DFT results

Within MS2, Zr3Mo3C2N4 in P3m1 is found to have a computed E_gap of 0.00 eV. Within GW (G0W0 from PBE), HfO2 (hafnium oxide) in No. 137 (+3% uniaxial strain along [001], other dimensions held) is found to have a computed E_gap of 6.35 eV. Measurements on unstrained HfO2 (monoclinic, P21/c) find a band gap of 5.7 eV. Within rVV10, Al2AsSb in P-4m2 is found to have a computed E_gap of 0.68 eV. Al2Ag2SeS3 in No. 5 (-3% biaxial strain in the (001) plane) was studied in HSE06@PBE, where its computed E_gap equals 2.98 eV. Within HSE06, Ge2SbAlSe5 in No. 156 is found to have a computed E_gap of 0.68 eV. Within HSE06, ordered Ge0.5Si0.5O2 in No. 216 is found to have a computed E_gap of 5.98 eV. Within WC, RhTe2 (rhodium ditelluride) in No. 58 is found to have a computed E_gap of 0.00 eV. In the lab, RhTe2 (phase not stated) shows a band gap of 0 eV (a metal, no gap). Zr2W3Si4 in No. 12 was studied in LDA, where its computed E_gap equals 0.00 eV. Within WC, Si2N2O (disilicon dinitride oxide) in No. 36 (+3% biaxial strain in the (100) plane, other dimensions held) is found to have a computed E_gap of 4.65 eV. Within PBE+rVV10L, MnTe in P63/mmc (+1% biaxial strain in the (11-20) plane) is found to have a computed E_gap of 0.00 eV. In experiments on MnTe (P63/mmc), the band gap is 1.3 eV (roughly, an indirect gap, at liquid-helium temperature, on a bulk sample). Within GGA-PBE, ordered Ge0.75Si0.25 in No. 156 is found to have a computed E_gap of 0.00 eV. Within HSE06@PBE, WSe3 (tungsten triselenide) in No. 127 (+1.5% biaxial strain in the (001) plane) is found to have a computed E_gap of 0.96 eV. Within GGA-PBEsol, RbGaH4 in I-4m2 (+1.5% shear strain between [001] and [110]) is found to have a computed E_gap of 3.66 eV. Within PBE+D3, KC in No. 142 is found to have a computed E_gap of 3.27 eV. PbRbI2Br in No. 47 (at 4 GPa) was studied in HSE06, where its computed E_gap equals 1.62 eV. InBN2 in No. 156 was studied in vdW-DF-C09, where its computed E_gap equals 0.71 eV.